Calculated properties

According to PBE, tetragonal trimolybdenum phosphide (Mo₃P) (I4̄2m) (+1% biaxial strain in the (001) plane) has a DOS within ~0.4 eV of EF of 0.727 states/eV per atom, a total energy per atom referenced to zero strain of 3.589 meV/atom and a mean in-plane stress σ∥ (positive = tensile) of 4.028 GPa.
According to PBEsol, Ga (Cmce) (-3.6% biaxial strain in the (001) plane) has a DOS within ~0.2 eV of EF of 0.218 states/eV per atom, a total energy per atom referenced to zero strain of 20.20 meV/atom and a mean in-plane stress σ∥ (positive = tensile) of -4.845 GPa.
According to PBEsol, Os3Ga (Fm-3m) has a formation energy of 0.46 eV atom⁻¹.
At the PBE level, orthorhombic PdNiSi₂ (Pmn2₁) (+2% biaxial strain in the (010) plane, other dimensions held) shows a DOS at the Fermi level of 0.339 states/eV per atom, a total energy per atom referenced to zero strain of 11.31 meV/atom and a mean in-plane stress σ∥ (positive = tensile) of 6.212 GPa.
At the PBEsol level, cubic Li₂CuSb (F4̄3m) (+2% biaxial strain in the (001) plane) shows a lowest zone-centre optic mode frequency (negative when imaginary) of 123.9 cm⁻¹.
At the HSE06 level, 2H-gallium(III) phosphide shows a computed minimum direct band gap of 2.216 eV. Experiment gives GaP (P63mc) a band gap of 2.19 eV (nanostructure, film, 10 K, photoluminescence excitation).
At the PBEsol level, orthorhombic Tl₂OsCl₃Br₃ (Fmm2) (+2.4% biaxial strain in the (001) plane) shows a DOS within ~0.2 eV of EF of 0.504 states/eV per atom, a spin polarisation near the Fermi level of -95.31 %, a highest spin magnetic moment among all atomic sites of 1.251 Bohr magnetons, a total energy per atom referenced to zero strain of 1.915 meV/atom and a mean in-plane stress σ∥ (positive = tensile) of 0.505 GPa.
According to LDA, tetragonal zinc indium telluride (ZnIn₂Te₄) (I4̄) (+1% biaxial strain in the (001) plane) has a total energy per atom referenced to zero strain of 0.934 meV/atom and a mean in-plane stress σ∥ (positive = tensile) of 0.478 GPa.
According to SevenNet-l3i5 (machine-learned potential), tetragonal Mg₂GeZnO₄ (P4mm) (remark: without LO-TO splitting) has a top zone-centre optical mode of 546 cm⁻¹.
At the TPSS level, AlW2Mo3 (Pm) shows a DOS within ~0.2 eV of EF of 0.546 states/eV per atom.
According to HSE06, a sheet of MoTe2 has a computed energy band gap of 1.74 eV.
At the r2SCAN level, hexagonal LaCrGe₃ (P6₃/mmc) (spins ferromagnetic) shows a net spin moment of 0.37 μB/atom. Experimentally, LaCrGe3 (hexagonal, P63/mmc) has a saturation moment per atom of 0.24 μB (magnetization).
According to MACE-MPA-0 (machine-learned potential), tetragonal Ba₂TiTaO₆ (P4/mmm) (-1% biaxial strain in the (110) plane) has a total energy per atom referenced to zero strain of 2.598 meV/atom and a mean in-plane stress σ∥ (positive = tensile) of -3.096 GPa.
At the HSE06@PBE level, NaSrP (P-62m) (-0.5% biaxial strain in the (0001) plane) shows a computed energy band gap of 2.05 eV.
According to PBE, monoclinic Li₂TaNbO₆ (C2/m) (remark: doubtful: it includes the strain energy of another functional's geometry) has a ΔE relative to the C2 configuration of -0.592 meV/atom.
At the MACE-MPA-0 (machine-learned potential) level, Ruddlesden–Popper Sr₃V₂O₇ shows an atomic volume of 13.1 Å³ per atom.